crystal, space group, system, theory, remark, highest phonon wavenumber at q = 0 (without LO–TO splitting) [1/cm], measured
rock-salt BaO, -, 4 GPa, rigid-ion Morse (force field), without LO-TO splitting, 307, BaO (Fm-3m) at ambient pressure: highest zone-centre phonon 146 cm⁻¹ (infrared TO mode)
SrH2, Pnma, on the lattice of BaH2, PBEsol, without LO-TO splitting, 872, -
ordered Mg0.5Cd0.25Zn0.25O, Pm, under biaxial strain of -0.8% in the (001) plane, PBEsol, without LO-TO splitting, 592, -
CoNiTe2, P-3m1, -1% uniaxial strain along [0001], PBEsol, without LO-TO splitting, 221, -
WS2, -, "two-dimensional structure, isotropic in-plane strain of +2%", PBEsol, without LO-TO splitting, 430, -
ordered Si0.5Ge0.25Sn0.25, P3m1, under biaxial strain of +3% in the (0001) plane, PBE, without LO-TO splitting, 350, -
CaMg7Ge4, P-43m, -, PBE, without LO-TO splitting, 305, -
NbN, Fm-3m, -, PBE, without LO-TO splitting, 374, -
TiAl, P4/nmm, uniaxial [100] strain of -0.5%, r2SCAN, without LO-TO splitting, 293, -
CdHgZnS3, P3m1, "-3.6% (0001) biaxial strain, out-of-plane dimension fixed", SevenNet-0 (machine-learned potential), without LO-TO splitting, 325, -
ThAu2, P6/mmm, 3 GPa, SevenNet-0 (machine-learned potential), without LO-TO splitting, 126, -
CaTiAsI, Pmm2, -, PET-OMat-S (machine-learned potential), doubtful: it relaxed to a cell whose proportions differ from the given one's by over 8%; without LO-TO splitting, 283, -
LiBTe2, P3m1, -, LDA, without LO-TO splitting, 604, -
AgCuPdSn, F-43m, -, PET-OMat-S (machine-learned potential), without LO-TO splitting, 153, -
alpha-LiAlO2, -, 6 GPa, PBE, without LO-TO splitting, 720, -
ordered Si0.5Sn0.5, P6_3mc, uniaxial [1-100] strain of +2%, PET-MAD-S 1.6 (machine-learned potential), without LO-TO splitting, 338, -